Simulation summary

Crystal	Space group	Case	Method	Remark	Result	observed
Pd$_{2}$Ni	I4/mmm, #139	-	DFT-HSE06	-	DOS within ~0.2 eV of E$_{F}$ 0.297 states/eV per atom; spin polarization near the Fermi level -34.84 %; maximum site-projected spin moment 1.360 Bohr magnetons	-
SiGe	R3, #146	under 2.5 GPa pressure	DFT-r2SCAN	-	unit cell dimension a 9.509 angstrom; lattice parameter c 5.822 angstrom; density ρ 4.401 g cm⁻³; mean distance to the closest neighbouring atom 2.360 angstrom; shortest Ge–neighbor distance in the first coordination shell 2.358 angstrom; maximum first-shell Ge–neighbour separation r$_{max}$ 2.460 angstrom	-
RhCu$_{4}$	I4/m, #87	-	DFT-HSE06	-	calculated VBM–CBM gap 0.00 eV	-
CsRbCdZrO$_{4}$	I$\bar{4}$, #82	-	r²SCAN+D3(BJ)	doubtful: the cell and its end members may not have kept one structure	mixing energy relative to Rb$_{2}$CdZrO$_{4}$ and Cs$_{2}$CdZrO$_{4}$ in the I$\bar{4}$ structure 15.58 meV/atom	-
Hf$_{3}$TiCN$_{3}$	Pm$\bar{3}$m, #221	-	MACE-MPA-0 (machine-learned potential)	-	isotropic shear modulus μ (Hill approximation) 188.8 GPa; Young's modulus (Voigt–Reuss–Hill average) 467.8 GPa; elastic modulus C$_{11}$ 595.6 GPa; elastic modulus C$_{12}$ 149.5 GPa; elastic modulus C$_{44}$ 169.0 GPa; ν$_{H}$ 0.238	-
MoNi$_{6}$Zn	P4/mmm, #123	at the lattice parameters of MoPd$_{6}$Zn	r²SCAN+rVV10	doubtful: the average over energy may be far from the value at the Fermi level itself, and can even change the other way	DOS within ~0.2 eV of E$_{F}$ 0.641 states/eV per atom	-
Nb$_{2}$CuCS$_{2}$	P3m1, #156	(11$\bar{2}$0) plane strained biaxially by -1.5%	PBEsol+DMFT	-	calculated VBM–CBM gap 0.00 eV	-
TiAs$_{2}$O$_{6}$ClF	P3, #143	-	BEEF-vdW	-	highest Γ-point phonon frequency of the simulation cell 888.1 1/cm	-
CeIrSi$_{3}$	I4mm, #107	-	DFT-PBEsol	-	density ρ 8.081 g cm⁻³; mean distance to the closest neighbouring atom 2.492 angstrom; unit cell dimension a 4.194 angstrom; lattice parameter c 9.732 angstrom; ⟨d⟩ from the Ce site to its 17 NNs 3.217 angstrom	a = 4.247, c = 9.701 Å (polycrystal, 295 K, powder X-ray diffraction)
Li$_{3}$AlGa$_{2}$O$_{6}$	P$\bar{3}$1m, #162	-	GW (G0W0 from r²SCAN)	-	calculated VBM–CBM gap 7.11 eV	-
Rb$_{2}$KTeH	P4/mmm, #123	+3% [100] uniaxial strain	WC	-	mean atomic volume 33.4 A^3/atom	-
ZrO$_{2}$	P4$_{2}$/nmc, #137	(100) plane strained biaxially by -2%	mBJ	-	calculated VBM–CBM gap 4.94 eV	unstrained ZrO2 (tetragonal, P42/nmc): band gap = 5.8 eV
Al3NPAs	P3m1	+0.5% biaxial strain in the (11-20) plane	TM	-	energy difference ΔE with respect to the unstrained lattice 0.417 meV/atom; average in-plane normal stress (+ tensile, − compressive) 0.873 GPa	-
Ga$_{2}$TeS	P6$_{3}$mc, #186	(0001) plane strained biaxially by +0.8%	rVV10	-	mean atomic volume 27.3 A^3/atom	-
C15 NbCo2	Fd-3m	+3% uniaxial strain along [111], other dimensions held	DFT-HSE06	-	calculated VBM–CBM gap 0.00 eV	unstrained NbCo2 (MgCu2 type, Fd-3m): band gap = 0 eV (a metal, no gap)
Sr$_{4}$YSc$_{7}$O$_{16}$	Pm, #6	-	DFT-HSE06	doubtful: the cell isn't fully relaxed	ΔH$_{f}$ -3.49 eV/atom	-